Calculated properties

Calculations on NiIr₂PtSi₄ (Pm) with PET-OMat-S (machine-learned potential) yield a shear modulus (VRH average) of 82.48 GPa and an isotropic Young's modulus in the Voigt–Reuss–Hill (VRH) scheme of 215.9 GPa.
With r²SCAN, we obtain for Al₄SbAs₃ (Pmm2) a shear modulus (VRH average) of 41.36 GPa, an isotropic Young's modulus in the Voigt–Reuss–Hill (VRH) scheme of 103.7 GPa, a Poisson's ratio (Voigt–Reuss–Hill average) of 0.253, an empirically estimated Vickers hardness of 6.245 GPa and a longitudinal wave velocity of the polycrystalline aggregate of 5.690 km/s.
Calculations on Hf₅S₈Se₂ (P3̄m1) with PET-OMat-S+D3(BJ) (machine-learned potential) yield a shear modulus (VRH average) of 28.34 GPa, an isotropic Young's modulus in the Voigt–Reuss–Hill (VRH) scheme of 69.16 GPa, an elastic stiffness coefficient c11 of 133.9 GPa, an elastic stiffness coefficient c12 of 28.65 GPa, an elastic stiffness coefficient c13 of 11.57 GPa and an elastic stiffness coefficient c33 of 48.62 GPa.
Calculations on wurtzite CdO (P6₃mc) with rev-vdW-DF2 yield a shear modulus (VRH average) of 15.59 GPa, an isotropic Young's modulus in the Voigt–Reuss–Hill (VRH) scheme of 44.41 GPa, an elastic stiffness coefficient c11 of 127.7 GPa, an elastic stiffness coefficient c12 of 96.62 GPa, an elastic stiffness coefficient c13 of 85.20 GPa and an elastic stiffness coefficient c33 of 101.8 GPa.
Calculations on HfTi₄CN₄ (R3m) with PET-OMat-S (machine-learned potential) yield a shear modulus (VRH average) of 159.5 GPa, an isotropic Young's modulus in the Voigt–Reuss–Hill (VRH) scheme of 395.3 GPa, an elastic stiffness coefficient c11 of 456.9 GPa, an elastic stiffness coefficient c12 of 142.2 GPa, an elastic stiffness coefficient c13 of 157.0 GPa and an elastic stiffness coefficient c33 of 447.2 GPa.
Calculations on NbHfO₄ (Pc) with MACE-MPA-0 (machine-learned potential) yield a shear modulus (VRH average) of 68.52 GPa, an isotropic Young's modulus in the Voigt–Reuss–Hill (VRH) scheme of 184.5 GPa, a Poisson's ratio (Voigt–Reuss–Hill average) of 0.346, a longitudinal wave velocity of the polycrystalline aggregate of 6.009 km/s, a transverse acoustic velocity v_T in polycrystalline form of 2.915 km/s and a Debye temperature from elastic constants of 431.9 K.
Calculations on NiO (R3̄m) with PBEsol yield a shear modulus (VRH average) of 76.97 GPa, an isotropic Young's modulus in the Voigt–Reuss–Hill (VRH) scheme of 207.2 GPa, an elastic stiffness coefficient c11 of 325.0 GPa, an elastic stiffness coefficient c12 of 165.9 GPa, an elastic stiffness coefficient c13 of 186.3 GPa and an elastic stiffness coefficient c33 of 288.4 GPa. Experiment gives it a shear modulus of 89.5 GPa (trigonal, single crystal, 300 K, Hill average from single-crystal constants, ultrasonic pulse) and a Young's modulus of 231.9 GPa (single crystal, 298 K, Voigt-Reuss-Hill average of measured pseudocubic elastic constants).
With GFN1-xTB (tight binding), we obtain for Ag (Fm-3m) a shear modulus (VRH average) of 23.69 GPa, an isotropic Young's modulus in the Voigt–Reuss–Hill (VRH) scheme of 66.45 GPa, an elastic stiffness coefficient c11 of 133.2 GPa, an elastic stiffness coefficient c12 of 103.4 GPa, an elastic stiffness coefficient c44 of 32.29 GPa and a Poisson's ratio (Voigt–Reuss–Hill average) of 0.402. Measurements on Ag (Fm-3m) find a shear modulus of 28 GPa (approximate), a Young's modulus of 82.7 GPa (293 K, isotropic aggregate), a C11 of 124 GPa (single crystal, 300 K), a C12 of 90.7 GPa (fcc, single crystal, 298 K, adiabatic), a C44 of 46 GPa (fcc, single crystal) and a Poisson's ratio of 0.379 (298 K).